Calculated properties

CdO₆PbTe₂ (space group #6) / MACE-MPA-0 (machine-learned potential) / V/N: 17.4 Å³/atom
CaBe2Ge2 (space group P4/nmm), (100) surface, 3.9 Å film / LDA / average nearest-neighbor distance: 2.353 Å / distance between the top and bottom atomic planes of the slab: 2.269 Å / minimum distance between any two atoms: 2.187 Å
HfMo₂Si₆ (space group #21), (001) slab, 19.5 Å thick / PBEsol / workfunction: 4.30 eV
CuCl (space group P42/ncm), sheet, 4 layers / PBE+D3(BJ) / E_vac − E_VBM: 5.77 eV
CsI₃ (space group #62) / PBEsol / V/N: 46.5 Å³/atom [expt.: volume = 47.45 Å³/atom (diffraction)]
AlAsIn₂Sb₂ (space group #156) / PBEsol / ΔHf: -0.14 eV atom⁻¹
Cd₂FN (space group #166), (112̄0) slab, 5.2 Å thick / PBEsol / theoretical band gap: 0.00 eV [expt.: bulk Cd2FN (alloy, Fm-3m): optical gap = 2.48 eV (298 K, UV-vis diffuse reflectance)]
C₂TaTi (space group #166) / PBEsol / a: 3.097 Å / lattice constant c: 15.11 Å
Si₄VW (space group #65), (010) slab, 11.7 Å thick / PBEsol / average nearest-neighbor distance: 2.523 Å / distance between the top and bottom atomic planes of the slab: 10.20 Å / minimum distance between any two atoms: 2.486 Å
AlB₃Ga₂N₆ (space group #8), (010) slab, 8.6 Å thick / LDA (remark: doubtful: the cells may differ in a second way, such as a distortion that only some of them made, so their differences needn't come from the stated change) / theoretical minimum direct energy gap: 2.353 eV
CNTa₄ (space group #164), Nb_Ta center (next to 3 C), site fraction 1/16 / PBEsol / D(E) averaged from about 0.4 eV below to about 0.4 eV above EF: 0.356 states/eV per atom
ordered NiGe₀.₁₂₅Si₀.₈₇₅ (space group #8) / SCAN / D(E) averaged from about 0.4 eV below to about 0.4 eV above EF: 0.273 states/eV per atom
SiTi, (100) surface slab, t ≈ 10 Å, outermost Si atoms replaced with C / PBE / D(E) averaged from about 0.2 eV below to about 0.2 eV above EF: 0.552 states/eV per atom
wurtzite BeO (space group #186), (101̄0) slab, 9.3 Å thick / AM05 (remark: doubtful: it includes the strain energy of another functional's geometry) / surface energy per unit area: 2.00 J m-2
ordered Ge₁.₅Si₁.₅N₄ (space group #5), Ga_Ge center (site 1 of 2), site fraction 1/6 / MACE-MPA-0 (machine-learned potential) / energy of substitution: 0.00 eV
GeO₂ (space group #141) / PBE+D3(BJ) / theoretical largest Eg near the Fermi energy: 2.000 eV / theoretical E_LUMO − E_HOMO: 2.000 eV [expt.: GeO2 (rutile, P42/mnm): band gap = 4.68 eV]
AlBiNiPd (space group #31) / PBE / min. optical phonon freq. at Γ (imag. as negative): 55.09 1/cm
TiNbCN (space group P4/mmm), (110) surface, 8.7 Å film / r2SCAN / theoretical band gap: 0.00 eV
AgAl₂Ti (space group #123), (110) slab, 10.2 Å thick / r2SCAN+D3(BJ)-ATM / D(E) averaged from about 0.2 eV below to about 0.2 eV above EF: 0.601 states/eV per atom
AuAg3 (space group P63/mmc) / RPBE / theoretical band gap: 0.00 eV
m-O₂Zr, neutral V_O center (3-fold site), 24-site supercell / HSE06@PBE / theoretical largest Eg near the Fermi energy: 3.900 eV / theoretical E_LUMO − E_HOMO: 1.450 eV [expt.: undoped O2Zr (P21/c): band gap = 5.5 eV]
Se₅Te₃ (space group #221) / WC / D(E) averaged from about 0.4 eV below to about 0.4 eV above EF: 0.546 states/eV per atom
As₂Be₂Ca (space group #164) / r2SCAN / a: 3.879 Å / lattice constant c: 6.798 Å [expt.: a = 3.876 Å (Guinier powder X-ray diffraction)]
HgSe₄TeZn₄ (space group #44), (100) slab, 6.3 Å thick / PBE / E_vac − E_VBM: 5.37 eV
Ge₂MoSi₂W (space group #99), vanadium-on-W substitution, site fraction 1/4 / PBE / energy of substitution: -0.50 eV
orthorhombic GeS (space group Pnma), Br substituting for S, under +1.2% of biaxial strain in the (100) plane, 6.25% Br / rev-vdW-DF2 / a: 10.61 Å / b-axis lattice constant: 3.732 Å / lattice constant c: 4.331 Å / average distance from the impurity site to the 3 nearest atoms: 2.860 Å / relative change in volume per atom: 0.619 %
ordered LiCl₀.₅Br₀.₅ (space group #123), (110) slab, 10.7 Å thick / TPSS / E_vac − E_VBM: 6.97 eV
TaWSe4 (space group P-6m2), neutral W vacancy, 24-atom cell, from the pure elements / PBE (remark: doubtful: it includes the strain energy of another functional's geometry) / E_form: 4.43 eV
anti-PbCl2-type Cs₂Se, (001) slab, 21.4 Å thick / CHGNet 0.3.0 (machine-learned potential) / surface energy per unit area: 0.06 J m-2
GaInSSe (space group #160) / LDA / theoretical minimum direct energy gap: 0.567 eV
AlB2 (space group P6/mmm), (11-20) surface, 9.0 Å film / rSCAN / D(E) averaged from about 0.2 eV below to about 0.2 eV above EF: 0.166 states/eV per atom
SbSe₃ (space group #123), (100) slab, 5.8 Å thick / PBEsol / average nearest-neighbor distance: 2.463 Å / distance between the top and bottom atomic planes of the slab: 5.786 Å / minimum distance between any two atoms: 2.286 Å